DFT results

Experiment gives Ag2In2GeSe6 (Cc) a volume of 25.76 Å³/atom (diffraction). Ag2In2GeSe6 (Cc) was studied in optB88-vdW, where its volume equals 26.9 Å³/atom. Measurements on HoIr (Pm-3m) find a volume of 19.36 Å³/atom (diffraction). HoIr (Pm$\bar{3}$m) was studied in optB88-vdW, where its volume equals 19.7 Å³/atom. Measurements on O2Zr (P21/c) find a volume of 11.70 Å³/atom (diffraction). monoclinic O$_{2}$Zr was studied in hybrid DFT (HSE06), where its volume equals 11.7 Å³/atom. Measurements on NdScO3 (Pnma) find a volume of 12.91 Å³/atom (diffraction). Within vdW-DF3-opt2, NdScO3 (Pnma) is found to have a volume of 12.9 Å³/atom. As measured, Cs (Im-3m) has a volume of 110.45 Å³/atom (5 K, diffraction). Cs (Im-3m) was studied in hybrid DFT (HSE06), where its volume equals 121.1 Å³/atom. Experimentally, IrV3 (Pm-3n) has a volume of 13.70 Å³/atom (diffraction). Within r²SCAN+rVV10, A15 IrV$_{3}$ is found to have a volume of 13.3 Å³/atom. Experiment gives Cs2Hg6S7 (P42nm) a volume of 27.62 Å³/atom (215 K, diffraction). Within revTPSS, Cs$_{2}$Hg$_{6}$S$_{7}$ (P4$_{2}$nm) is found to have a volume of 28.1 Å³/atom. Experiment gives ZrSe3 (P21/m) a volume of 23.74 Å³/atom (diffraction). ZrSe3 (P21/m) was studied in r²SCAN-L, where its volume equals 25.0 Å³/atom. Measurements on AgCs2F4 (I4/mmm) find a volume of 21.27 Å³/atom (diffraction). Within r²SCAN-L, AgCs$_{2}$F$_{4}$ (Cmce) is found to have a volume of 21.4 Å³/atom. Within RPBE, Au$_{2}$Y (I4/mmm) is found to have a volume of 21.9 Å³/atom. Within PBE+D3, EuGeLi$_{2}$S$_{4}$ (I$\bar{4}$2m) is found to have a volume of 19.6 Å³/atom. Measurements on HfZn2 (Fd-3m) find a volume of 16.34 Å³/atom (diffraction). C15 HfZn$_{2}$ was studied in PBE0, where its volume equals 16.5 Å³/atom. When Eu3S4 (I-43d) is measured, the volume is 22.14 Å³/atom (diffraction). Within PBE0, Eu$_{3}$S$_{4}$ (I$\bar{4}$3d) is found to have a volume of 22.4 Å³/atom. As measured, YH2 (Fm-3m) has a volume of 11.71 Å³/atom (diffraction). Within DFT (LDA), delta-YH2 (Fm-3m) is found to have a volume of 11.2 Å³/atom. When BaSi2O5 (Pnma) is measured, the volume is 15.05 Å³/atom (diffraction). Within DFT (r2SCAN), BaSi2O5 (Pnma) is found to have a volume of 15.1 Å³/atom. Experiment gives EuGeKS4 (P21) a volume of 25.33 Å³/atom (167 K, diffraction). Within optB86b-vdW, EuGeKS$_{4}$ (P2$_{1}$) is found to have a volume of 25.2 Å³/atom. AsCNb$_{2}$ MAX phase (P6$_{3}$/mmc) was studied in revPBE+D3, where its volume equals 13.8 Å³/atom. Experiment gives Fe2GeO4 (Fd-3m) a volume of 10.63 Å³/atom (diffraction). Within optB88-vdW, Fe2GeO4 (Fd-3m) is found to have a volume of 10.7 Å³/atom. Experiment gives CdCl2 (R-3m) a volume of 24.94 Å³/atom (diffraction). CdCl$_{2}$ (R$\bar{3}$m) was studied in DFT (PBEsol), where its volume equals 26.3 Å³/atom. CaB3O3(OH)5·4H2O (P21/c) was studied in r²SCANh, where its volume equals 8.3 Å³/atom. Measurements on CuMnO2 (C2/m) find a volume of 11.38 Å³/atom (diffraction). crednerite (CuMnO$_{2}$) was studied in revTPSS, where its volume equals 11.4 Å³/atom. When O8Te3Zr (Ia-3) is measured, the volume is 15.06 Å³/atom (293 K, diffraction). O$_{8}$Te$_{3}$Zr (Ia$\bar{3}$) was studied in DFT (r2SCAN), where its volume equals 15.4 Å³/atom. In the lab, AgInSe2 (I-42d) shows a volume of 27.27 Å³/atom (diffraction). chalcopyrite AgInSe$_{2}$ (I$\bar{4}$2d) was studied in HSEsol, where its volume equals 27.2 Å³/atom. Within revPBE, La$_{3}$Si$_{2}$ (P4/mbm) is found to have a volume of 28.5 Å³/atom.